Simulation summary

Q: What does HSE06 give for orthorhombic PdRb2Cl3F (space group #38)?
A: The computed minimum direct energy gap is 3.21 eV.

Q: What does HSE06 give for orthorhombic KLaSiC4N8 (space group #18)?
A: The computed minimum direct energy gap is 5.35 eV.

Task: estimate the HSE06 result for tetragonal CuLaOTe (space group #129).
Answer: computed minimum direct energy gap 2.21 eV
In experiments on it, the band gap is 2.3 eV (ZrCuSiAs type).

Task: estimate the HSE06 result for orthorhombic ZnMg5N4 (space group #59).
Answer: computed minimum direct energy gap 2.13 eV

Task: estimate the HSE06 result for triclinic WYN2 (space group #2).
Answer: computed minimum direct energy gap 0.80 eV

Q: What does HSE06 give for orthorhombic Ti4SrO9 (space group #59)?
A: The computed minimum direct energy gap is 4.73 eV.

Task: estimate the HSE06 result for Sr2CaWO6 (space group P21/c).
Answer: computed minimum direct energy gap 4.70 eV and computed Eg^SOC 4.61 eV
As measured, Sr2CaWO6 (P21/c) has an optical gap of 3.6 eV (at room temperature, from the onset of optical absorption) and a band gap of 3.51 eV (double perovskite, powder, optical gap quoted from earlier work).

Q: What does HSE06 give for rhombohedral InZn2SbO6 (space group #146)?
A: The computed minimum direct energy gap is 3.09 eV and the computed Eg^SOC is 3.08 eV.

Q: What does HSE06 give for double perovskite NbYSr2O6?
A: The computed minimum direct energy gap is 4.92 eV and the computed Eg^SOC is 4.89 eV.
Experiment gives it a band gap of 3.9 eV (powder, diffuse reflectance).

Q: What does HSE06 give for monoclinic Cs2Sb4S7 (space group #15)?
A: The computed minimum direct energy gap is 2.46 eV.

Q: What does HSE06+D3 give for rhombohedral Ho2CCl2 (space group #166) (remark: 4f levels left out)?
A: The computed minimum direct energy gap is 1.63 eV and the computed Eg^SOC is 1.57 eV.

Task: estimate the HSE06 result for orthorhombic InYO3 (space group #73).
Answer: computed minimum direct energy gap 3.62 eV

Task: estimate the HSE06+D3 result for W(N3)6 (space group P-3).
Answer: computed minimum direct energy gap 2.85 eV, D_calc 2.52 g cm⁻³ and decomposition energy ΔEd (compound minus competing phases) 772 meV/atom

Q: What does r²SCANh give for Bi12ZrO20 (space group I23)?
A: The computed minimum direct energy gap is 3.88 eV, the computed Eg^SOC is 3.15 eV, the D_calc is 9.01 g cm⁻³ and the decomposition energy ΔEd (compound minus competing phases) is 28 meV/atom.

Task: estimate the HSE06 result for double perovskite Ca3TeO6.
Answer: computed minimum direct energy gap 5.74 eV

Task: estimate the HSE06 result for cubic Cs2GeF6 (space group #225).
Answer: computed minimum direct energy gap 8.63 eV, D_calc 3.96 g cm⁻³ and decomposition energy ΔEd (compound minus competing phases) -68 meV/atom
As measured, Cs2GeF6 (Fm-3m) has a density of 4.1 g/cm³ (298 K).

Q: What does HSE06 give for Zn2SiTe4 (space group I-42m)?
A: The computed minimum direct energy gap is 2.30 eV.

Task: estimate the HSE06+D3 result for tetragonal SiTe2 (space group #122).
Answer: computed minimum direct energy gap 1.70 eV, D_calc 5.12 g cm⁻³ and decomposition energy ΔEd (compound minus competing phases) 12 meV/atom
In experiments on SiTe2 (phase not stated), the density is 4.39 g/cm³.

Task: estimate the HSE06 result for monoclinic Ba5Si8O21 (space group #9).
Answer: computed minimum direct energy gap 6.29 eV

Task: estimate the HSE06 result for Cd4Te2SeS (space group I-42m).
Answer: computed minimum direct energy gap 1.38 eV

Q: What does r²SCANh give for Ti3SnO8 (space group Cmmm)?
A: The computed minimum direct energy gap is 3.11 eV, the computed Eg^SOC is 3.11 eV, the D_calc is 5.04 g cm⁻³ and the decomposition energy ΔEd (compound minus competing phases) is 36 meV/atom.

Q: What does HSE06 give for tetragonal LiSr4CuO10C2 (space group #121)?
A: The computed minimum direct energy gap is 3.56 eV and the computed Eg^SOC is 2.80 eV.

Q: What does HSE06 give for tetragonal Pb2IClF2 (space group #99)?
A: The computed minimum direct energy gap is 3.53 eV.

Task: estimate the HSE06 result for orthorhombic MgRa2O3 (space group #71).
Answer: computed minimum direct energy gap 2.68 eV

Task: estimate the HSE06 result for triclinic ZnCu2SiTeS3 (space group #1).
Answer: computed minimum direct energy gap 2.32 eV

Task: estimate the HSE06 result for tetragonal Sn2CdBeP4 (space group #82).
Answer: computed minimum direct energy gap 1.59 eV

Task: estimate the r²SCAN0 result for tetragonal HfBa2O4 (space group #139).
Answer: computed minimum direct energy gap 6.03 eV, D_calc 7.42 g cm⁻³ and decomposition energy ΔEd (compound minus competing phases) -10 meV/atom

Task: estimate the HSE06 result for SrAgTeF (space group P4/nmm).
Answer: computed minimum direct energy gap 2.29 eV

Q: What does HSE06 give for Ga4SnSb2Se (space group I-42m)?
A: The computed minimum direct energy gap is 0.58 eV.

Q: What does HSE06 give for tetragonal AlGaMgS4 (space group #82)?
A: The computed minimum direct energy gap is 4.26 eV.

Q: What does HSE06 give for rhombohedral Sn2MnCdO6 (space group #146)?
A: The computed minimum direct energy gap is 1.92 eV and the computed Eg^SOC is 1.92 eV.

Task: estimate the HSE06+D3 result for GaAlN2 (space group I-42d).
Answer: computed minimum direct energy gap 4.43 eV, D_calc 4.87 g cm⁻³ and decomposition energy ΔEd (compound minus competing phases) 17 meV/atom